Calculated properties

Q: What does HSE06@PBE give for the (100) surface of stishovite (silica) (P42/mnm, #136) (14.8 Å slab)?
A: The computed band gap is 6.5 eV.
Measurements on bulk SiO2 (P42/mnm) find an optical gap of 8.75 eV (single crystal, 290 K, optical absorption threshold).

Task: estimate the optB88-vdW result for GeSi9C2 (P1, #1).
Answer: near-Fermi-level density of states (DOS, window half-width ≈ 0.4 eV) 0.101 states/eV per atom

Q: What does r2SCAN give for NbW2ZrSi4 (niobium tungsten zirconium silicide) (Pm, #6)?
A: The average volume per atom is 15 Å3/atom.

Q: What does PBE give for AlIn2GaN4 (Pm)?
A: The mean separation ⟨d⟩ between indium and its 4 closest neighbors is 2.141 Å and the mean separation ⟨d⟩ between aluminum and its 4 closest neighbors is 1.964 Å.

Q: What does PBE give for Ti7WC4 (titanium tungsten carbide) (R3m, #160)?
A: The near-Fermi-level density of states (DOS, window half-width ≈ 0.4 eV) is 0.639 states/eV per atom.

Q: What does PBEsol give for the (010) surface of Cd2HgSTe2 (Imm2, #44) (6.7 Å slab)?
A: The ionization potential is 5.2 eV.

Task: estimate the PBEsol result for the (11-20) surface of TiMoN2 (titanium molybdenum nitride) (P-6m2, #187) (7.1 Å slab).
Answer: near-Fermi-level density of states (DOS, window half-width ≈ 0.2 eV) 0.651 states/eV per atom

Q: What does revPBE give for the (111) surface of Li2O (Fm-3m) (5.3 Å film) (remark: doubtful: it includes the strain energy of another functional's geometry)?
A: The surface formation energy is 0.4 J/m2.

Task: estimate the PBEsol result for the (11-20) surface of sodium yttrium sulfide (R-3m, #166) (9.8 Å slab).
Answer: conduction band minimum below the vacuum level 2.9 eV

Task: estimate the HSEsol result for the (11-20) surface of Al2PAs (R3m, #160) (4.0 Å slab).
Answer: conduction band minimum below the vacuum level 3.5 eV

Task: estimate the PBEsol result for the (100) surface of RhAuPb4 intermetallic (I422, #97) (10.4 Å slab).
Answer: mean distance to the closest neighbouring atom 2.815 Å, slab thickness between the outermost nuclei 9.211 Å and shortest nearest-neighbor distance 2.715 Å

Q: What does PBE give for the (100) surface of W2CoPtP2 (tungsten cobalt platinum phosphide) (Pmn21, #31) (7.9 Å slab)?
A: The work function φ is 4.9 eV.